DFT results

crystal & symmetry & case & lab value & method & volume per atom [Å³ per atom] \\
\hline
MgZnGe2O6 & Cm & - & - & r2SCAN & 10.8 \\
α-nickel sulphide & P63/mmc, no. 194 & -1% (0001) biaxial strain & unstrained NiS (P63/mmc): volume = 13.71 Å³/atom (300 K, diffraction) & PBEsol & 12.6 \\
GaBSb2 & P-4m2, no. 115 & - & - & optB88-vdW & 24.2 \\
GeSb2Se4 & I-4m2, no. 119 & under 3 GPa & - & PET-OMAD-S (machine-learned potential) & 24.1 \\